First-principles data

compound	symmetry	case	theory	remark	highest phonon wavenumber at q = 0 (without LO–TO splitting) [1/cm]	observed
SrV₂PdO₈	P-3	-	r2SCAN	without LO-TO splitting	957	-
LiAgIn₂	Fm-3m	-	HSE06	without LO-TO splitting	251	-
HgZn₄SSe₄	R3m	-	CAM-B3LYP	without LO-TO splitting	322	-
La₂PtAl₃	R-3m	-	MACE-MPA-0 (machine-learned potential)	without LO-TO splitting	259	-
Ge₅C₃	I-42m	-	PET-OMat-S+D3(BJ) (machine-learned potential)	without LO-TO splitting	654	-
Sn₂Ge₃SeTe₄	Imm2	-	PBEsol	without LO-TO splitting	159	-
cesium peroxide (CsO)	Immm	-	PBEsol	without LO-TO splitting	837	highest zone-centre phonon = 742 cm⁻¹ (by Raman scattering)
Cu₃Ir₄Pb₂	P-3m1	-	r2SCAN	without LO-TO splitting	213	-
silicon carbide (SiC)	P3m1	+3% biaxial strain in the (11-20) plane	Tersoff (force field)	without LO-TO splitting	968	unstrained SiC (3C (zinc blende), F-43m): highest zone-centre phonon = 797.5 cm⁻¹ (292 K, FTIR reflectance)
Pt4GeSi	P4/mmm	-	PBEsol	without LO-TO splitting	389	-
YSeO	Cmce	-	PBEsol	without LO-TO splitting	534	-
Pd₄Au₄Ge	I4/mmm	-	HSE06	without LO-TO splitting	181	-
LaY₂O₄I	P4/mmm	-	HSE06	without LO-TO splitting	535	-
Ba₂MgIn₃	Cm	-	PBEsol	without LO-TO splitting	216	-
LuNbAl₄	F-43m	-	HSE06	without LO-TO splitting	490	-
KRbTeSe	P3m1	-	PET-OMAD-S (machine-learned potential)	without LO-TO splitting	167	-
Nb₂PbC	P6₃/mmc	-	r2SCAN	without LO-TO splitting	618	-
Ta₃Cu₂	I4/mmm	on the lattice of V3Cu2	SevenNet-l3i5 (machine-learned potential)	doubtful: it relaxed to a cell whose proportions differ from the given one's by over 8%; without LO-TO splitting	280	-
ZrPdGe	F-43m	on the lattice of TiPdGe	PBEsol	without LO-TO splitting	265	-
BaAu₂P₄	Fddd	+2% biaxial strain in the (010) plane, other dimensions held	PBEsol	without LO-TO splitting	437	-
Ba2IrO4	I4/mmm	+0.5% biaxial strain in the (110) plane	PBEsol	without LO-TO splitting	591	-
indium monosulfide (InS)	Pnnm	+0.5% biaxial strain in the (001) plane	PBEsol	without LO-TO splitting	316	unstrained InS (Pnnm): highest zone-centre phonon = 317.6 cm⁻¹ (single crystal, 300 K, Raman scattering)
BaCuZn₂	R3m	-	PBEsol	without LO-TO splitting	206	-
SnZr₃STe₇	P3m1	-1.2% biaxial strain in the (0001) plane	r²SCAN+rVV10	without LO-TO splitting	276	-
AuPd	I41/amd	on the lattice of AuCu	PET-MAD-S 1.6 (machine-learned potential)	without LO-TO splitting	217	-
PbGe₈Si₃	P3m1	-	HSE06	without LO-TO splitting	398	-
CS₁₄	R-3m	at 1.5 GPa	r²SCAN+D3(BJ)	without LO-TO splitting	1551	-
La₃LuAg₄O₄	I4mm	-	PBEsol	without LO-TO splitting	561	-
TiMo2Se6	P3m1	-	r²SCAN+D3(BJ)	without LO-TO splitting	348	-
stannic oxide (SnO₂)	P-3m1	-	rVV10	without LO-TO splitting	474	SnO2 (rutile, P42/mnm): highest zone-centre phonon = 777 cm⁻¹ (single crystal, B2g mode)
Cu₂MgGeSSe₃	Cm	at 2 GPa	PET-OMat-S (machine-learned potential)	without LO-TO splitting	337	-
W₂SnP	P4mm	-	SOGGA11	without LO-TO splitting	302	-